We ran PBEsol on Al2 Cu1 Rh1 (P4/mmm, #123) (under biaxial strain of +2% in the (001) plane) (remark: without LO-TO splitting) and found that its highest-frequency Γ mode without LO–TO splitting is 371 cm⁻¹.

When In5GaN6 (Pm) is calculated with PET-OMat-S (machine-learned potential) (remark: without LO-TO splitting), the highest-frequency Γ mode without LO–TO splitting is 586 cm⁻¹.

When Nb2CoNiSi2 (R-3m) is calculated with SevenNet-l3i5 (machine-learned potential) (remark: without LO-TO splitting), the highest-frequency Γ mode without LO–TO splitting is 354 cm⁻¹.

Measurements on unstrained InGaP2 (alloy, F-43m) find a highest zone-centre phonon of 372 cm⁻¹ (infrared transmission). We ran PBEsol on CuPt-type InGaP2 (uniaxial ε_[0001] = +1.5%, ε⊥ = 0) (remark: without LO-TO splitting) and found that its highest-frequency Γ mode without LO–TO splitting is 341 cm⁻¹.

We ran rigid-ion Morse (force field) on calcium zirconate (P3m1, #156) (+2% biaxial (0001) strain at constant perpendicular cell length) (remark: without LO-TO splitting) and found that its highest-frequency Γ mode without LO–TO splitting is 680 cm⁻¹.

As measured, InN (F-43m) has a highest zone-centre phonon of 457 cm⁻¹ (film, Raman scattering). When B1 indium nitride (under biaxial strain of +1.5% in the (001) plane) is calculated with GFN1-xTB (tight binding) (remark: without LO-TO splitting), the highest-frequency Γ mode without LO–TO splitting is 274 cm⁻¹.

We ran PBE on Br2 Ca1 I1 Rb1 (Pmma, #51) (remark: without LO-TO splitting) and found that its highest-frequency Γ mode without LO–TO splitting is 194 cm⁻¹.

When Sc2Ga2SbN5 (I-4m2) is calculated with SevenNet-l3i5 (machine-learned potential) (remark: without LO-TO splitting), the highest-frequency Γ mode without LO–TO splitting is 578 cm⁻¹.

When IrTe2 (P-3m1) (+2% biaxial strain in the (0001) plane) is calculated with PBE+D3(BJ) (remark: without LO-TO splitting), the highest-frequency Γ mode without LO–TO splitting is 171 cm⁻¹.

We ran PBE on Ag1 Na1 O1 (P-42m, #111) (remark: without LO-TO splitting) and found that its highest-frequency Γ mode without LO–TO splitting is 490 cm⁻¹.

When As1 Ba1 Li1 (P-6m2, #187) (+2.4% biaxial (0001) strain at constant perpendicular cell length) is calculated with r2SCAN (remark: doubtful; without LO-TO splitting), the highest-frequency Γ mode without LO–TO splitting is 379 cm⁻¹.

When As1 Si1 W1 (P4/nmm, #129) is calculated with PBE (remark: without LO-TO splitting), the highest-frequency Γ mode without LO–TO splitting is 434 cm⁻¹.

We ran PBE on Al1 O6 Pb2 Ta1 (P4/mmm, #123) (remark: without LO-TO splitting) and found that its highest-frequency Γ mode without LO–TO splitting is 702 cm⁻¹.

When Co1 Cu2 Ni2 (R3m, #160) is calculated with EAM (force field) (remark: without LO-TO splitting), the highest-frequency Γ mode without LO–TO splitting is 295 cm⁻¹.

We ran PBEsol on NaCl-type tin monoselenide (remark: without LO-TO splitting) and found that its highest-frequency Γ mode without LO–TO splitting is 35 cm⁻¹.

When As2 Be2 Mg1 (P-3m1, #164) is calculated with PET-OMat-S (machine-learned potential) (remark: without LO-TO splitting), the highest-frequency Γ mode without LO–TO splitting is 450 cm⁻¹.